Simulation summary

Compound	Symmetry	Theory	Result	observed
orthorhombic-II ZrO2	-	PBE0	calculated band gap 5.2 eV	ZrO2 (phase not stated): band gap = 5.8 eV (gate oxide)
Li2Ni3Si4	#164	DFT-r2SCAN	atomic volume 13 Å3/atom	-
Si2TeSe3	C2	DFT-HSE06	calculated smallest direct band-gap energy Eg,dir 2.79 eV	-
RbCu4Se3	P4/mmm	DFT-r2SCAN	atomic volume 20 Å3/atom	-
LiC2O2	I4/m	DD-r²SCANH	minimum direct energy gap less the fundamental gap with the dielectric-dependent hybrid DD-r²SCANH 0.17 eV	-
Li2GeI4	#164	DFT-r2SCAN	magnetic moment 0.0 μB per atom	-
In3AsSe3	Pmm2	r²SCAN+rVV10	ρ 5.33 g/cm3; energy relative to the most stable decomposition products 19 meV/atom; cohesive energy (E_coh) 3.29 eV atom⁻¹	-
KCdSb	#198	DFT-HSE06	calculated band gap 1.2 eV	-
ZnICl	I212121	DFT-r2SCAN	isotropic average of the lattice thermal conductivity tensor at 300 K without isotopic disorder (phonon Boltzmann equation, r2SCAN meta-GGA) 0.48 W/(m K); four-phonon contribution to the total scattering rate of heat-carrying phonons at 300 K (BTE, r2SCAN) 44 %	-
Tl2SnSb	#129	DFT-r2SCAN	magnetic moment 0.0 μB per atom	-
Na3BO3	#44	DFT-PBEsol	atomic volume 12 Å3/atom	Na3BO3 (P21/c): volume = 12.18 Å³/atom (diffraction)
TlPbBr2Cl	Cmcm	r²SCAN+rVV10	calculated smallest direct band-gap energy Eg,dir 3.04 eV	-
KAuPo	#119	HSE06 with spin-orbit coupling	energy gap Eg from HSE06 with spin-orbit interaction 0.00 eV; E_inv (HSE06, negative for inverted bands) -0.21 eV; HSE06 topological band gap 0.00 eV	-
Li3H2	#164	r²SCAN+rVV10	atomic volume 10 Å3/atom	-
CuZn2GaS4	#82	DFT-r2SCAN	calculated band gap 1.6 eV	-
VO(PO4)	#85	r²SCAN+rVV10	ρ 3.51 g/cm3; energy relative to the most stable decomposition products -89 meV/atom; cohesive energy (E_coh) 5.72 eV atom⁻¹	-
CuAu-type LiBi	-	r²SCAN+rVV10	energy width ΔE of the transparent range above the lowest plasmon resonance 0.00 eV; width of the hyperbolic energy window 1.14 eV; chroma 10; CIE L* 87; red–green coordinate a* 9; CIELAB yellow-blue coordinate b* 2	-
LaTc4Si2	#65	PBEsol with the coupling to phonons	electronic heat capacity coefficient γel 23.05 mJ/(mol K²)	-
NbC	#194	r²SCAN, from the optical spectrum	plasma frequency of the conduction electrons 4.81 eV	-
LiBeB2N3	#8	DD-r²SCANH	calculated band gap 5.2 eV	-
LiYAl6	#225	DFT-r2SCAN	magnetic moment 0.0 μB per atom	-
AcPtH2	#166	DFT-r2SCAN	atomic volume 17 Å3/atom	-
LaNiF7	#149	r²SCAN+U	formation energy per atom -2.8 eV atom⁻¹	-
LaAgBi2	#129	r²SCAN+rVV10	magnetic moment 0.0 μB per atom	-
BaMo3Te3	#176	r²SCAN+rVV10	spin polarization of the current (negative for minority spin) 0.0 %; vF (rms) 3.33 10⁵ m/s; lowest Drude plasma frequency in any crystal direction 0.79 eV; product of bulk resistivity and electron mean free path 37.6 10⁻¹⁶ Ω m²; ρλ along the best axis 15.9 10⁻¹⁶ Ω m²; resistivity times electron mean free path along the axis where the product is largest 116.9 10⁻¹⁶ Ω m²	-
Cs3BiCl6	Fm-3m	DFT-r2SCAN	optical dielectric constant 2.67	-
KLi2Sb	#59	DFT-HSE06	magnetic moment 0.0 μB per atom	-
Ca2Pd3Al	#166	DFT-r2SCAN	magnetic moment 0.0 μB per atom	-
RbLiSnO2	C2/m	DFT-HSE06	calculated band gap 2.9 eV	-
SnAsTe	R-3m	rVV10	atomic volume 32 Å3/atom	-
Cu3Au-type Pt3Ge	-	DFT-PBEsol	calculated band gap 0.0 eV	-
BaZnO2	#152	DFT-r2SCAN	ρ 5.80 g/cm3; energy relative to the most stable decomposition products -11 meV/atom; cohesive energy (E_coh) 4.56 eV atom⁻¹	-